First-principles data

* CuAu-ordered Ga2PAs (P-4m2): PBEsol (remark: without LO-TO splitting) top optical phonon 344 cm-1
* GaScO3 (No. 167), on the lattice of InScO3: PBE (remark: without LO-TO splitting) top optical phonon 575 cm-1
* Fe3CdSn (No. 160): PET-OMat-S (machine-learned potential) (remark: without LO-TO splitting) top optical phonon 260 cm-1
* InAlO3 (P63/mmc): r²SCAN (remark: without LO-TO splitting) top optical phonon 784 cm-1
* C (No. 227), +3.6% biaxial strain in the (001) plane: PET-MAD-S 1.6 (machine-learned potential) (remark: without LO-TO splitting) top optical phonon 1243 cm-1; vs measured: unstrained C (diamond, Fd-3m): highest zone-centre phonon 1331 cm⁻¹ (Raman)
* Ge3Si3N8 (No. 44), +3% biaxial strain in the (001) plane: LDA (remark: without LO-TO splitting) top optical phonon 877 cm-1
* In2GaP3 (No. 44): PET-OMAD-S (machine-learned potential) (remark: without LO-TO splitting) top optical phonon 355 cm-1
* In3P2Sb (No. 44): PBE+D3(BJ) (remark: without LO-TO splitting) top optical phonon 317 cm-1; vs measured: In3P2Sb (alloy, F-43m): highest zone-centre phonon 295 cm⁻¹ (film, room-temperature Raman scattering)
* TaNb3P4 (Pmm2): PBE (remark: without LO-TO splitting) top optical phonon 386 cm-1
* CdTe: PET-OMat-S (machine-learned potential) (remark: without LO-TO splitting) top optical phonon 129 cm-1; vs measured: highest zone-centre phonon 141 cm⁻¹ (Raman scattering)
* Sn3STe2 (No. 164): WC (remark: without LO-TO splitting) top optical phonon 182 cm-1
* In2BAlN4 (No. 8): PET-MAD-S 1.6 (machine-learned potential) (remark: without LO-TO splitting) top optical phonon 972 cm-1
* hcp Pd (No. 194), +2% biaxial strain in the (10-10) plane, other dimensions held: EAM (force field) (remark: without LO-TO splitting) top optical phonon 178 cm-1
* AlB5N5P (No. 8): PET-MAD-S 1.6+D3(BJ) (machine-learned potential) (remark: without LO-TO splitting) top optical phonon 1411 cm-1
* InAl5N6 (No. 156): PBEsol (remark: without LO-TO splitting) top optical phonon 838 cm-1
* rock-salt TiC (Fm-3m): PBE (remark: without LO-TO splitting) top optical phonon 511 cm-1